With DFT-PBE, we obtain for the (111) surface of Sn (Fm-3m) (8.4 Å film) a surface energy of 0.3 J/m². When Sn (phase not stated) is measured, the mean surface energy is 0.685 J/m² (at high temperature, zero creep).
With AM05, we obtain for cubic TiBaO$_3$ a volume of 13 Å³ per atom. When TiBaO3 (Pm-3m) is measured, the volume is 12.89 Å³/atom (diffraction).
Calculations on the (111) surface of Ru (Fm$\bar{3}$m) (17.6 Å film) with MACE-MPA-0 (machine-learned potential) yield a surface energy of 2.3 J/m².
With DFT-PBEsol, we obtain for the (110) surface of NbO (Pm$\bar{3}$m) (9.9 Å film) a density of states within about 0.2 eV of the Fermi level of 0.596 states/eV per atom.
With MACE-MPA-0+D3(BJ) (machine-learned potential), we obtain for the (001) surface of AgP$_2$ (P2$_1$/c) (3.6 Å film) a surface energy of 1.0 J/m².
With DFT-r2SCAN, we obtain for SrGaAl2As (P3m1) a volume of 23 Å³ per atom.
Calculations on a neutral oxygen monovacancy (VO) (3-fold site) in Ti2CaBaO6 (Amm2) (30-atom cell, from the pure elements) with SevenNet-0 (machine-learned potential) yield a formation energy of 4.7 eV.
With DFT-PBEsol, we obtain for the (010) surface of MoWTa (Fmm2) (4.5 Å film) a mean distance to the nearest neighbour of 2.599 Å, a distance between the film's outermost nuclei of 2.313 Å and a shortest distance between two atoms of 2.526 Å.
Calculations on the (010) surface of NbTaO$_5$ (Cm) (9.6 Å film) with AM05 yield an ionization potential of 5.9 eV.
Calculations on a sheet of ZrSnN2Cl2 (C2/m) (2 layers) with DFT-PBE yield a calculated band gap of 1.4 eV.
Calculations on the (0001) surface of Zr$_3$C$_2$ (R$\bar{3}$c) (8.0 Å film) with DFT-r2SCAN yield a calculated band gap of 0.0 eV.
Calculations on Sb replacing Si (next to 4 Si and 4 Ti) in Ti$_3$ZrSi$_8$ (Amm2) (1 in 24) with r2SCAN+SOC yield a density of states within about 0.4 eV of the Fermi level of 0.306 states/eV per atom.
Calculations on MgCaS$_2$ (R$\bar{3}$m) with PBE+D3 yield a calculated smallest direct gap of 3.519 eV.
Calculations on a (0001)-cut slab of Tc (about 9 Å thick) with DFT-PBE yield a lattice constant a of 2.750 Å, a mean distance to the nearest neighbour of 2.587 Å and a height between the outermost atoms of 6.435 Å.
With HSE06@PBE, we obtain for a 2D slab of Pt$_2$SnS$_6$ (P$\bar{3}$1m) (2 layers) a calculated smallest direct gap of 2.435 eV.
With PBE+D3(BJ), we obtain for the (100) surface of Au3In (Pmmn) (4.7 Å film) a density of states within about 0.2 eV of the Fermi level of 0.314 states/eV per atom.
With GFN1-xTB (tight binding), we obtain for Sn$_3$SiGe$_4$ (P$\bar{4}$3m) a bulk modulus of 69 GPa.
Calculations on Ga$_2$SbAs (Pmm2) (under -0.8% of biaxial strain in the (100) plane ({110} on the underlying cubic axes)) with DFT-PBEsol yield a lattice constant a of 4.144 Å, a lattice constant b of 4.200 Å and a lattice constant c of 5.854 Å.
With DFT-r2SCAN, we obtain for F replacing O (3-fold site) in SnHfSr$_2$O$_6$ (C2/m) (4.17% F) (remark: doubtful) a net spin moment of the cell of 0.111 μB and a largest spin moment on one atom of 0.015 μB.
With SevenNet-l3i5 (machine-learned potential), we obtain for CdAuP3 (C2/m) an elastic Debye temperature of 176.9 K.
Calculations on HgCdCs$_2$Br$_6$ (Fm$\bar{3}$m) with DFT-HSE06 (remark: doubtful: it includes the strain energy of another functional's geometry) yield an energy of mixing from CsCdBr3 and CsHgBr3 in the Pm-3m structure of 4.520 meV/atom.
With DFT-PBE, we obtain for the (100) surface of TiSiO$_4$ (Cmmm) (6.3 Å film) a surface energy of 0.3 J/m².
Calculations on a neutral Se-on-Te antisite in Mo$_2$SSe$_2$Te (P3m1) (24-atom cell) with DFT-PBEsol yield a calculated widest gap near the Fermi level of 0.412 eV and a calculated gap between filled and empty levels of 0.412 eV.
With DFT (LDA), we obtain for the (110) surface of B19 CdMg (6.9 Å film) (remark: doubtful: it includes the strain energy of another functional's geometry) a surface energy of 0.9 J/m².